Computed values

According to r²SCAN+D3(BJ)-ATM, the point defect In_P^{0} (site 2 of 3) in monoclinic ordered InP0.5Sb0.5 (Pm, no. 6) (24-atom supercell, elemental reference states) (remark: doubtful) has an energy of formation of 1.95 eV. According to r²SCAN-L, tetragonal RbKCdO2 (I4mm, no. 107) (remark: doubtful: it includes the strain energy of another functional's geometry) has an E_f of -1.20 eV per atom. At the r²SCAN level, TiSnSi2O8 (Pmmm) shows an average volume per atom of 9.7 Å³ per atom. According to SevenNet-0 (machine-learned potential), the point defect Ba_Hf (15-fold site) in trigonal Hf5Si3 (P-31m, no. 162) (substitution level 1/30) has a substitution energy of 3.35 eV. According to HSE03+SOC, trigonal Au3Ag9Sn4 (P3m1, no. 156) has a DOS near EF (about ±0.4 eV) of 0.261 states/eV per atom. At the GGA-PBEsol level, a (110)-oriented cubic HfPdZn2 surface (F-43m, no. 216) (8.9 Å thick film) shows a surface energy γ of 1.65 J/m^2. According to r²SCAN, the point defect V_In^{0} (site 2 of 5) in orthorhombic In8N3As5 (Pmm2, no. 25) (simulation box of 32 atoms) (remark: doubtful: the moment doesn't fit the electron count, so bands are partly filled on this k-mesh) has a calculated energy gap between occupied and unoccupied states of 0.000 eV. At the PET-MAD-S 1.6 (machine-learned potential) level, orthorhombic ordered In0.4Al0.6Sb (Imm2, no. 44) shows an E_f of -0.25 eV per atom. At the mBEEF level, a two-dimensional structure of tetragonal Ti3Se2 (I4/mmm, no. 139) (1 layer thick) shows a DOS near EF (about ±0.2 eV) of 0.397 states/eV per atom. At the r²SCAN level, a neutral Ca interstitial in CaLa5Au6 (C2/m) (24-atom cell) shows a maximum host-atom displacement Δr_max of 1.419 Å. According to GGA-PBEsol, orthorhombic ordered Ba0.5Sr0.5Ir (Pmc21, no. 26) has an E_f of -0.15 eV per atom. At the BEEF-vdW level, monoclinic ordered Zr0.5Ti0.5S2 (P2/m, no. 10) (remark: doubtful) shows an average electron effective mass of 0.68 mₑ. At the r²SCAN+rVV10 level, a (100)-oriented tetragonal Zr2Co2Au surface (P4/mbm, no. 127) (6.9 Å thick film) shows a calculated bandgap of 0.00 eV. At the DD-r²SCANH level, orthorhombic YTaN2O (Ima2, no. 46) shows a calculated bandgap of 1.94 eV. In the lab, YTaN2O (alloy, Pnma) shows a band gap of 2.1 eV (diffuse reflectance). According to GGA-PBEsol, the point defect Os_Fe (site 1 of 4) in monoclinic Sc3Fe8Ga (Cm, no. 8) (substitution level 1/24) (remark: doubtful: it relaxed to a cell whose proportions differ from the given one's by over 8%) has a DOS near EF (about ±0.4 eV) of 0.835 states/eV per atom, a DOS spin polarization near EF of -4.80 %, a net μ_spin per cell of 33.07 μ_B and a largest on-site spin moment of 1.847 μ_B. At the TM level, monoclinic ordered Mo0.25W0.75Pt2 (C2/m, no. 12) (remark: doubtful: it includes the strain energy of another functional's geometry) shows a mixing enthalpy with respect to Immm WPt2 and Immm MoPt2 of -0.923 meV atom⁻¹. According to r²SCAN+SOC, Pb substituting for Ta (site 1 of 2) in TiTa2WN4 (P3m1) (1 in 8) has a DOS near EF (about ±0.4 eV) of 0.285 states/eV per atom. According to GGA-PBEsol, the (010) surface of IrSiTe (P21/c) (6.3 Å film) has a surface energy γ of 1.47 J/m^2. At the r²SCAN level, Hf5Sn3 (P63/mcm) shows a DOS near EF (about ±0.4 eV) of 0.547 states/eV per atom. At the r²SCAN level, orthorhombic TaCuGaAl (Pmmm, no. 47) shows a unit cell dimension a of 3.789 Å, a b-axis length of 3.887 Å and a unit cell dimension c of 3.959 Å. According to rVV10, rhombohedral ScHCl (R-3m, no. 166) has a DOS near EF (about ±0.4 eV) of 0.280 states/eV per atom. At the PET-OMat-S (machine-learned potential) level, the (110) surface of YScPt2 (Fm-3m) (4.8 Å film) shows a surface energy γ of 0.89 J/m^2. At the GGA-PBEsol level, tetragonal Ta2W3TiC6 (P4mm, no. 99) shows a DOS near EF (about ±0.4 eV) of 0.399 states/eV per atom. At the HLE16 level, a (11-20)-oriented rhombohedral ordered Mg0.8Cd0.2Te surface (R3m, no. 160) (6.8 Å thick film) shows a calculated bandgap of 2.96 eV.